Computed values

Ni<sub>7</sub>Pt(331) slab (space group #225)
functional: DFT (r2SCAN)
surface energy: 2.29 J/m2

C<sub>2</sub>MoZr (space group #194)
functional: DFT (r2SCAN)
bulk modulus: 294 GPa

CuFeS<sub>2</sub> (space group #122)
functional: r²SCANh
formation energy: -0.60 eV/atom
measured: formation enthalpy -194 kJ/mol (at 298.15 K, from equilibrium measurements)

CdInPTe (space group R3m)
functional: hybrid DFT (HSE06)
computed least direct gap: 0.59 eV
computed band gap with spin-orbit coupling: 0.32 eV

CrFKO<sub>3</sub> (space group #1)
functional: DFT (r2SCAN)
electronic permittivity by r2SCAN: 2.52

O<sub>4</sub>ReSr (space group #63)
functional: hybrid DFT (HSE06)
volume: 13.7 Å³/atom

Be<sub>4</sub>CdTe<sub>5</sub> (space group #31)
functional: r²SCAN+rVV10
density: 5.34 g/cm³
energy above competing phases: 34 meV/atom
cohesive energy: 3.38 eV/atom

CsN<sub>5</sub>Zr<sub>4</sub> (space group #160)
functional: r²SCAN+rVV10
shear modulus: 96 GPa
Young's modulus: 242 GPa